DFT results

LaLiSTe in R-3m, -0.75% biaxial strain in the (10-10) plane by HSE12s -> computed smallest valence-to-conduction band gap at the same k-point 3.206 eV, energy relative to the unstrained structure 0.674 meV/atom, direction-averaged in-plane stress σ$_{ip}$ (positive for tension) -0.524 GPa
Cl4 S1 W1 in P-1, at 2 GPa by rVV10 -> computed smallest valence-to-conduction band gap at the same k-point 1.524 eV
stannite-type Cu$_{2}$HgSnSe$_{4}$, +3% shear strain between [001] and [110] by HSE06 -> computed smallest valence-to-conduction band gap at the same k-point 0.281 eV [expt.: unstrained Cu2HgSnSe4 (tetragonal, I-42m): band gap 0.17 eV]
La2 Mg1 O6 Si1 in I4/m by LDA -> computed smallest valence-to-conduction band gap at the same k-point 3.559 eV
Hf1 Li2 Na2 Te4 in C222 by evGW0@r²SCAN -> computed smallest valence-to-conduction band gap at the same k-point 5.084 eV
Mg2NBr in R3m by GW (G0W0@r²SCAN) -> computed smallest valence-to-conduction band gap at the same k-point 3.413 eV
NiAs-type MgSe, +0.75% biaxial strain in the (0001) plane by GGA-PBEsol -> computed smallest valence-to-conduction band gap at the same k-point 2.316 eV [expt.: unstrained MgSe (zincblende, F-43m): band gap 4.0 eV]
Hf1 La1 Nb1 O6 in P-31c, +1% biaxial strain in the (0001) plane by HSE12+SOC -> computed smallest valence-to-conduction band gap at the same k-point 5.821 eV
AlB2N3 in Cm, at 8 GPa by HSE06 -> computed smallest valence-to-conduction band gap at the same k-point 4.585 eV
Al1 K1 Se1 Te1 in I2$_{1}$2$_{1}$2$_{1}$, on the lattice of AgAlSeTe by HSE06 -> computed smallest valence-to-conduction band gap at the same k-point 3.107 eV
Pt3 Si1 Sn2 Ti3 in P3m1 by MS2 -> computed smallest valence-to-conduction band gap at the same k-point 1.350 eV
BaCaS2O8 in R-3 by HSE06 -> computed smallest valence-to-conduction band gap at the same k-point 8.067 eV, hole effective mass (harmonic mean over directions) 2.398 mₑ
alpha-cristobalite SiO2 in P41212, +1% biaxial strain in the (001) plane by evGW0@PBEsol -> computed smallest valence-to-conduction band gap at the same k-point 8.975 eV [expt.: unstrained SiO2 (P42/mnm): optical gap 8.75 eV (single crystal, 290 K, optical absorption threshold)]
KRbTl2O2 in Cm, -1.6% biaxial strain in the (010) plane by HSE06 -> computed smallest valence-to-conduction band gap at the same k-point 2.579 eV
Sr1 Te1 in P6$_{3}$/mmc, -1.2% uniaxial strain along [11-20] by GW (G0W0@r²SCAN) -> computed smallest valence-to-conduction band gap at the same k-point 3.448 eV [expt.: unstrained Sr1 Te1 (Fm-3m): smallest direct gap 3.6 eV (optical spectroscopy)]
Na2 P1 Se4 Tl1 in I-42m, at 4 GPa by LDA -> computed smallest valence-to-conduction band gap at the same k-point 1.733 eV
S3 Se1 Te1 Zn5 in R3m by r²SCANh -> computed smallest valence-to-conduction band gap at the same k-point 1.310 eV
I1 Li1 O3 in P6$_{3}$, +1.6% biaxial strain in the (0001) plane by M06-2X -> computed smallest valence-to-conduction band gap at the same k-point 8.539 eV
β-TaNO, -2% biaxial strain in the (001) plane by HSE06 -> computed smallest valence-to-conduction band gap at the same k-point 3.233 eV [expt.: unstrained TaNO (P21/c): smallest direct gap 2.67 eV (powder, optical)]
HfZr2S3Se3 in P3m1, on the lattice of TiZr2S3Se3 by HSE06 -> computed smallest valence-to-conduction band gap at the same k-point 1.961 eV
Ba1 N2 Ti1 in P4/nmm, on the lattice of BaHfN2 by DD-r²SCANH -> computed smallest valence-to-conduction band gap at the same k-point 2.096 eV
Al1 Na1 Se2 in I-42d by HSE06 -> computed smallest valence-to-conduction band gap at the same k-point 3.680 eV
Mg2 S3 Se1 Zn2 in Pm, +1.6% uniaxial strain along [010] by HSE06 -> computed smallest valence-to-conduction band gap at the same k-point 3.428 eV
F6 N1 S2 Sb1 in C2/m, at 2 GPa by HSE06+D3(BJ) -> computed smallest valence-to-conduction band gap at the same k-point 3.399 eV
Al3P2As in I-4m2, +1.5% biaxial strain in the (001) plane, other dimensions held by LDA -> computed smallest valence-to-conduction band gap at the same k-point 1.781 eV
Ca2 Si1 in Fm-3m, +4.5% uniaxial strain along [001] by HSE06 -> computed smallest valence-to-conduction band gap at the same k-point 0.937 eV [expt.: unstrained Ca2 Si1 (Pnma): band gap 0.9 eV (298 K, from conductivity slope or optical absorption edge, not stated which)]
Ag1 Cd1 O4 P1 in I-4, on the lattice of NaCdPO4 by r²SCAN -> computed smallest valence-to-conduction band gap at the same k-point 2.207 eV
Ga1 In1 O4 Zn1 in Imma by HSE03 -> computed smallest valence-to-conduction band gap at the same k-point 3.130 eV [expt.: Ga1 In1 O4 Zn1 (R-3m): band gap 3.27 eV (powder, optical gap)]
Cd4 Hg1 Te5 in R3m by r²SCAN+D3(BJ) -> computed smallest valence-to-conduction band gap at the same k-point 0.603 eV [expt.: Cd4 Hg1 Te5 (alloy, F-43m): band gap 1.05 eV (300 K, optical transmission)]
Cu2CdSiSTe2Se in Cm, +1.2% shear strain between [100] and [010] by DD-r²SCANH -> computed smallest valence-to-conduction band gap at the same k-point 1.309 eV
Ba1 Cd1 O1 Se1 in P6$_{3}$mc by MS1 -> computed smallest valence-to-conduction band gap at the same k-point 2.003 eV
K3Na6As2P in Immm by HSE06 -> computed smallest valence-to-conduction band gap at the same k-point 1.342 eV